Task: estimate the PBEsol result for cubic LaAlO3 (-3% [001] uniaxial strain).
Answer: calculated smallest direct gap 3.251 eV
In the lab, unstrained LaAlO3 (perovskite, R-3c) shows a band gap of 5.6 eV.

Task: estimate the PBE result for SrLa2SnO6 (P21/c, #14).
Answer: calculated smallest direct gap 1.947 eV

Q: What does GW (G0W0@PBE) give for TiSiO4 (Cmmm, #65) ((010) biaxial strain, ε = -0.8%)?
A: The calculated smallest direct gap is 2.810 eV.

Q: What does HSE06@PBE give for Sn3PO4F3 (R3, #146)?
A: The calculated smallest direct gap is 4.989 eV.
Measurements on it find a band gap of 4.31 eV (powder, 295 K, diffuse reflectance).

Q: What does optB88-vdW give for InAl6Sb5As2 (Imm2, #44)?
A: The calculated smallest direct gap is 0.859 eV.

Task: estimate the HSEsol result for rutile SnO2 (P42/mnm, #136) ((110) biaxial strain, ε = +2%).
Answer: calculated smallest direct gap 2.332 eV
Measurements on SnO2 (P42/mnm) find a band gap of 3.6 eV (n-type).

Q: What does LDA give for BeTiN2 (P-6m2, #187) (remark: doubtful: the gap is so narrow that the bands may be crossed or inverted)?
A: The calculated smallest direct gap is 0.216 eV.

Task: estimate the mBJ result for Mg6WTeO12 (R-3, #148) (in the unit cell of Mg6TeSeO12).
Answer: calculated smallest direct gap 4.694 eV

Task: estimate the HSE06@PBE result for ordered Ge0.25Si0.75O2 (C2/m, #12) ((100) biaxial strain, ε = +1%).
Answer: calculated smallest direct gap 5.711 eV

Q: What does RPBE give for Li2NbBiO6 (R-3)?
A: The calculated smallest direct gap is 1.546 eV.

Q: What does HSE06 give for ordered Sn0.5Ge0.5Se (Pmn21, #31)?
A: The calculated smallest direct gap is 1.323 eV.

Q: What does HSE06@PBE give for a two-dimensional (2D) nanosheet of GeS (under an in-plane biaxial strain of +3%)?
A: The calculated smallest direct gap is 2.807 eV.

Q: What does LDA give for SnSi6C7 (R3m) (+2% biaxial strain in the (0001) plane, other dimensions held)?
A: The calculated smallest direct gap is 2.486 eV.

Task: estimate the WC result for WZ GaAs (+2.4% [0001] uniaxial strain) (remark: doubtful: the gap is so narrow that the bands may be crossed or inverted).
Answer: calculated smallest direct gap 0.143 eV
Experiment gives unstrained GaAs (F-43m) a band gap of 1.43 eV (bulk).

Q: What does GW (G0W0@PBEsol) give for ordered Ge0.25Si0.75 (R3m, #160)?
A: The calculated smallest direct gap is 1.633 eV.

Task: estimate the HSE06 result for ScInSi2O7 (C2, #5).
Answer: calculated smallest direct gap 5.478 eV